DFT results

compound; symmetry; case; theory; remark; result; measured
(231)-oriented intermetallic Pt₄Al surface; I4/m, No. 87; -; DFT-r2SCAN; -; E_surf 1.64 J m-2; -
Na₄Al₃HSi₃O₁₄; Cc, No. 9; -; DFT-r2SCAN; -; "crystal density 2.34 g/cm^3; energy relative to the most stable decomposition products 31 meV atom⁻¹; cohesive energy 5.50 eV atom⁻¹"; -
MgSc₈(SH)₆Se₂S₈; C2, No. 5; -; DD-r2SCANH with spin-orbit coupling; -; energy by which the lowest direct gap exceeds the band gap with the DD-r2SCANH functional 0.00 eV; -
Y₂Si₂O₇; Pnma, No. 62; nitrogen-on-oxygen substitution; the study of a defect (r2SCAN, against HSE06's band edges); -; defect formation energy E_f (EF at midgap, most favorable chemical potentials) 1.70 eV; -
Li₃TaTe₄ (lithium tantalum telluride); P-43m, No. 215; -; r2SCAN+rVV10; -; total magnetic moment per atom 0.00 μB/atom; -
CsRh₄Pd₄Zn₂As₄; P4/mmm, No. 123; -; optB86b-vdW; -; enthalpy of formation -0.49 eV atom⁻¹; -
InGa2AlTe4; P3m1; -; DFT-HSE06; -; "calculated smallest direct band-gap energy Eg,dir 1.49 eV; calculated band gap including spin-orbit coupling 0.98 eV"; -
Na₂Y₁₄IrO₁₄I₁₄Br₅; P-1, No. 2; -; DFT-r2SCAN; -; "shear modulus G 18 GPa; modulus of elasticity 46 GPa"; -
HfZrN₂ (hafnium zirconium nitride); P6₃/mmc, No. 194; -; DFT-r2SCAN; -; "shear modulus G 175 GPa; modulus of elasticity 431 GPa"; -
Ti3O5; C2/m; (10-3) surface; DFT-r2SCAN; -; E_surf 0.98 J m-2; -
LiSbO₃; R-3, No. 148; -; r2SCAN+rVV10; -; total magnetic moment per atom 0.00 μB/atom; -
UOTe; P4/nmm, No. 129; -; r2SCAN+rVV10; -; total magnetic moment per atom 0.68 μB/atom; -
Tb₂MgNi₉Zn₃B₃; P6/mmm, No. 191; interstitial carbon; DFT-r2SCAN; 4f moments left out; Δμ_tot of the cell upon incorporation of a single C atom 0.00 μB; -
hexagonal GaS; -; -; DFT-HSE06; -; calculated band gap including spin-orbit coupling 2.67 eV; band gap 2.62 eV (beta, hexagonal layered, single crystal, 10 K, optical transmission)
intermetallic La₂Ru₅Ga₂; R-3m, No. 166; -; DFT-r2SCAN; -; V/N 18.0 Å^3/atom; -
(131)-oriented Ti₆ON₅ surface; C2/m, No. 12; -; BEEF-vdW, on RPBE's structures; -; ΔE_CO* (BEEF-vdW) -0.83 eV; -